DFT results

| compound | space group | system | functional | remark | result | measured |
|---|---|---|---|---|---|---|
| hexagonal TlSbO3 | P63mc | - | r²SCAN+rVV10 | - | volume per atom 18 Å³ per atom | TlSbO3 (P6322): volume = 17.40 Å³/atom (diffraction) |
| monoclinic SnPtSe4 | C2/m | nonmagnetic calculation | r²SCAN+rVV10 | - | ρ 7.19 g/cm³; E_coh per atom 3.85 eV atom⁻¹ | - |
| monoclinic Mo2AlLaO6 | C2/m | - | DFT (r2SCAN) | - | ρ 5.75 g/cm³; E_coh per atom 6.20 eV atom⁻¹ | - |
| rocksalt uranium nitride | - | nonmagnetic calculation | DFT (r2SCAN) | - | ρ 14.73 g/cm³; E_coh per atom 6.48 eV atom⁻¹; electronic density of states at the Fermi level N(E_F) 3.166 per eV per atom | UN (Fm-3m): density = 14.3 g/cm³ (298 K), cohesive energy = 1286 kJ/mol (heats of formation) |
| tetragonal Mn2Li3O4 | P-42c | - | DFT (r2SCAN) | - | volume per atom 10 Å³ per atom | - |
| monoclinic FeMnNa2O4 | P2/c | - | DFT (r2SCAN) | the magnetic order is undecided | maximum local magnetic moment 3.84 μ_B; saturation magnetic polarisation J_s 0.00 T; FM stabilisation energy against the most favourable competing order -82 meV per magnetic atom | - |
| tetragonal TiPbSr2O6 | I4/m | - | r²SCANh | - | net spin moment 0.0 μB/atom | - |
| NeTl2Ca3O4 | R-3m | - | r²SCAN+rVV10 | - | E_form -2.2 eV atom⁻¹ | - |
| triclinic LiNa2BO3 | P-1 | - | DFT (r2SCAN) | - | volume per atom 10 Å³ per atom | - |
| Ba4MnCrO4(CO3)2 | C2 | - | r²SCAN+U+rVV10 | - | E_form -2.5 eV atom⁻¹ | - |
| orthorhombic phosphorus oxynitride (PON) | Fmm2 | - | r²SCAN+rVV10 | - | net spin moment 0.0 μB/atom | - |
| tetragonal GdLi3F6 | P4/nmm | - | r²SCAN+rVV10 | - | E_form -3.6 eV atom⁻¹ | - |
| hexagonal ZnCrSbTe | P63mc | - | DFT (r2SCAN) | - | volume per atom 25 Å³ per atom | - |
| monoclinic AuBiBr6 | C2/c | - | hybrid DFT (HSE06) | - | calculated minimum direct band gap 2.28 eV | - |
| tetragonal ZrPbO4 | I41/a | - | DFT (r2SCAN) | - | volume per atom 12 Å³ per atom | - |
| triclinic Mg2La3SbO9 | P1 | - | DFT (r2SCAN) | - | E_form -3.1 eV atom⁻¹ | - |
| tetragonal AuTh6Ge2 | I4/mcm | - | DFT (r2SCAN) | - | E_form -0.5 eV atom⁻¹ | - |
| rhombohedral MnAg2TeO6 | R-3 | - | DFT (PBE) | - | calculated E_g 0.1 eV | - |
| trigonal MnVSb2 | P-3m1 | - | r²SCAN+rVV10 | - | volume per atom 21 Å³ per atom | - |
| triclinic Au2RbBr7 | P1 | - | r²SCAN+rVV10 | - | E_form -0.6 eV atom⁻¹ | - |
| MgCo2Ni2Ga3 | P4/nmm | - | DFT (r2SCAN) | - | calculated E_g 0.0 eV | - |
| tetragonal NbNiSr2O6 | I4/m | - | DFT (r2SCAN) | - | volume per atom 12 Å³ per atom | - |
| hexagonal CoTiB | P-62m | compare: mixture | DFT (PBE) | - | PBE-optimized volume 10.27 Å³ per atom; PBE formation energy -0.717 eV atom⁻¹ | - |
| YCu3Al4O12 | Ia-3 | - | DFT (r2SCAN) | the magnetic order is undecided | maximum local magnetic moment 0.90 μ_B; saturation magnetic polarisation J_s 0.33 T | - |